Computed values

formula; symmetry; system; method; theoretical smallest valence-to-conduction band gap at the same k-point [eV]; measured
Ca3GeO; Imma, orthorhombic; +1.5% uniaxial strain along [010]; r²SCAN50; 2.354; Ca3GeO (Imma): optical gap 0.8 eV (from a Tauc plot for a direct gap, at room temperature, by diffuse reflectance, on a pressed powder)
Rb4WO5; I4; -; PBEsol; 2.978; -